DFT results

With rev-vdW-DF2, we obtain for MnI2 in P-3m1 (remark: not the ground state) a volume of 32.9 Å^3/atom.

When CsCl (Fm-3m) is measured, the volume is 43.24 Å³/atom (diffraction). With PBEsol+D3(BJ), we obtain for beta-CsCl a volume of 38.9 Å^3/atom.

With MACE-MPA-0 (machine-learned potential), we obtain for HfGeSi4N8 in I-4 a volume of 11.0 Å^3/atom.

When TaNO (C2/m) is measured, the volume is 13.51 Å³/atom (diffraction). With PBE, we obtain for TaNO in C2/m a volume of 13.8 Å^3/atom.

With MACE-MPA-0 (machine-learned potential), we obtain for NiCoGeSi in Pmc21 a volume of 12.6 Å^3/atom.

With PBE, we obtain for CaGa2 in P63/mmc a volume of 21.8 Å^3/atom.

Calculations on Bi2Sb2Se3Te3 in Cm with PET-OMat-S (machine-learned potential) yield a volume of 33.5 Å^3/atom.

With PET-OMAD-S (machine-learned potential), we obtain for AlGaAs2 in Cm a volume of 22.8 Å^3/atom.

With MACE-MPA-0 (machine-learned potential), we obtain for HfTiO4 in C2/m a volume of 13.0 Å^3/atom.

With PET-OMAD-S+D3(BJ) (machine-learned potential), we obtain for ZnMgI4 in P2/m a volume of 29.8 Å^3/atom.

Calculations on Ni3ZnO4 in Pm-3m with PBEsol (remark: not the ground state) yield a volume of 8.9 Å^3/atom.

With PBEsol, we obtain for SnGeO4 in I41/a a volume of 10.4 Å^3/atom.

Calculations on BiSbTe3 in P2/m with PET-MAD-S 1.6+D3(BJ) (machine-learned potential) yield a volume of 34.0 Å^3/atom.

Calculations on Ga2In2Sb3P in R3m with SevenNet-l3i5 (machine-learned potential) yield a volume of 30.5 Å^3/atom.

Calculations on SiGeO4 in P63 with MACE-MPA-0+D3(BJ) (machine-learned potential) yield a volume of 16.7 Å^3/atom.

With PBE, we obtain for AlLiS2 in R3m a volume of 20.3 Å^3/atom.

Calculations on Cu2AgNi in I-4m2 with EAM (force field) yield a volume of 13.3 Å^3/atom.

Calculations on MnP-type MoAs with PBE yield a volume of 16.5 Å^3/atom.

Calculations on Cd2SeS in Pmn21 with PET-MAD-S 1.6+D3(BJ) (machine-learned potential) yield a volume of 26.6 Å^3/atom.

With r²SCAN, we obtain for Cr8Nb3Ta in P3m1 a volume of 13.8 Å^3/atom.

When LaN (Fm-3m) is measured, the volume is 18.62 Å³/atom (diffraction). Calculations on NaCl-type LaN with AM05 yield a volume of 18.1 Å^3/atom.

With PBE, we obtain for CoAl4 in P-1 a volume of 14.6 Å^3/atom.

In experiments on PtMn3 (Pm-3m), the volume is 14.08 Å³/atom (diffraction). Calculations on PtMn3 in P63/mmc with PBEsol yield a volume of 11.5 Å^3/atom.

Experiment gives LaC2 (I4/mmm) a volume of 16.95 Å³/atom (diffraction). Calculations on tetragonal LaC2 with PBE yield a volume of 17.1 Å^3/atom.

With PET-OMat-S (machine-learned potential), we obtain for Cd4Mg3 in C2/m a volume of 22.1 Å^3/atom.

Calculations on Bi3Sr in Pm-3m with vdW-DF-cx yield a volume of 32.1 Å^3/atom.

Calculations on Al3AgTaTi in Amm2 with PBE yield a volume of 16.6 Å^3/atom.

With Stillinger-Weber (force field), we obtain for ZnCd2S3 in C2 a volume of 23.1 Å^3/atom.

With PBEsol, we obtain for BiSbSeTe2 in Cm a volume of 30.6 Å^3/atom.

Calculations on Ir2Co2C in P4/mmm with LDA (remark: doubtful) yield a volume of 11.0 Å^3/atom.

With r2SCAN+D4, we obtain for BiLiO3 in R-3 a volume of 12.3 Å^3/atom.

Calculations on Fe2AlCo3 in P-3m1 with PBEsol yield a volume of 11.2 Å^3/atom.